formula, space group, functional, calculated band gap [eV], lab value
2H-molybdenum ditelluride, "P6_3/mmc, #194", HSE06, 1.2, "band gap 0.88 eV (2H, 300 K, infrared measurement at ambient conditions)"